compound; space group; system; experiment; method; remark; result
Ge3Si; P63mc; -; -; GFN1-xTB (tight binding); -; wavenumber of the lowest-lying optical phonon at the Brillouin zone centre (negative if imaginary) 43.50 cm-1
Si-II; -; -; "Si (Fd-3m): shear modulus = 66.5 GPa, Young's modulus = 179 GPa; Si (cubic, Fd-3m): Poisson's ratio = 0.28"; GFN1-xTB (tight binding); -; "average DOS within approximately ±0.2 eV of the Fermi level 0.533 states/eV per atom; average electron speed at the Fermi level 8.090 10⁵ m/s; Voigt–Reuss–Hill shear modulus 67.12 GPa; Young's modulus E in the Hill approximation 169.7 GPa; total-energy difference E − E_C2/m 312.3 meV per atom; ν_H 0.264"
CrPtS4; P2/m; +1.5% uniaxial strain along [001]; -; rev-vdW-DF2; -; "lattice parameter a 4.976 Å; b lattice parameter 3.483 Å; cell parameter along the c axis 6.083 Å; crystal density 5.912 g/cm^3; average nearest-neighbor distance ⟨d_NN⟩ 2.374 Å; shortest S–neighbor distance in the first coordination shell 2.369 Å"
IrMoO5; Amm2; -0.8% biaxial strain in the (001) plane; -; r²SCAN; -; cell volume per atom 13 Å^3/atom
WSTe; -; isolated sheet; -; PBE; -; "average nearest-neighbor distance ⟨d_NN⟩ 2.539 Å; vertical height h between the lowest and highest atoms 3.484 Å; lattice parameter a 3.322 Å; mean bond length between the W site and its 6 nearest neighbours 2.598 Å"
ZrRuN2; R-3m; +1.2% shear strain between [0001] and [1-100]; -; BLYP; without LO-TO splitting; highest Γ-point phonon frequency 552 cm-1
SrZn2N2; P-3m1; -; -; PBEsol; -; wavenumber of the lowest-lying optical phonon at the Brillouin zone centre (negative if imaginary) 128.8 cm-1
YIn2GaO6; R3; -; -; PBEsol; -; formation energy -2.2 eV per atom
HfNb2WN4; Pmm2; +1% biaxial strain in the (001) plane; -; PBE; -; average DOS within approximately ±0.2 eV of the Fermi level 0.195 states/eV per atom
LiScBi2O7; C2; -; -; LDA; -; formation energy -1.8 eV per atom
ScFeO3; R3m; -; -; PBEsol; -; magnetic moment 0.5 μB per atom
WTa3Se6Te2; P3m1; -; -; r²SCAN; doubtful; average DOS within approximately ±0.4 eV of the Fermi level 0.523 states/eV per atom
ZrTi3O8; P2; -1.6% uniaxial strain along [001]; -; r²SCAN; -; "longest O bond length in the first coordination shell 2.217 Å; mean ε_trans 0.504 %"
zinc-blende SnGe; -; +1.5% biaxial strain in the (001) plane; -; PBEsol; -; cell volume per atom 29 Å^3/atom
CaAl2Si2-type BaCd2As2; -; -; band gap = 0.73 eV (powder, photoluminescence); GLLB-SC; -; calculated energy band gap 0.8 eV
Ga2AlSbAs2; Imm2; -; -; PBEsol+D3; doubtful: the gap is so narrow that the bands may be inverted; hole effective mass m_h* harmonically averaged over directions 0.051 mₑ
GeHf3O8; C2/m; -; -; PBE+D3(BJ); -; cell volume per atom 12 Å^3/atom
gamma-TiCu; -; +1% biaxial strain in the (100) plane, other dimensions held; -; PBEsol; -; "average nearest-neighbor distance ⟨d_NN⟩ 2.585 Å; shortest Ti–neighbor distance in the first coordination shell 2.626 Å; longest Ti bond length in the first coordination shell 3.158 Å"
Ni2InAl3; Fmm2; -; -; PBEsol; -; "crystal density 5.857 g/cm^3; average nearest-neighbor distance ⟨d_NN⟩ 2.505 Å; lattice parameter a 4.986 Å; b lattice parameter 8.594 Å; cell parameter along the c axis 8.288 Å; mean bond length between the Ni site and its 10 nearest neighbours 2.529 Å"
K6Si2O7; P21/c; +2.4% uniaxial strain along [010]; -; HSE06+D3(BJ)-ATM; -; calculated energy band gap 5.2 eV
LiBiGe2O6; P4/mmm; -; -; SevenNet-0 (machine-learned potential); -; B_0 168 GPa
ZrTi2Cr2N5; R3m; -; -; PBEsol; -; magnetic moment 0.4 μB per atom
β-Sn3N4; P6_3/m; -3% uniaxial strain along [0001]; -; PBEsol; -; "elastic strain energy 10.89 meV per atom; σ (uniaxial, tension positive) -7.010 GPa"
h-LiMnBO3; -; -; -; r²SCAN; -; calculated lowest unoccupied minus highest occupied band energy on the Brillouin-zone sampling grid (can exceed the band gap, 0 if smaller than 0.1 eV) 2.48 eV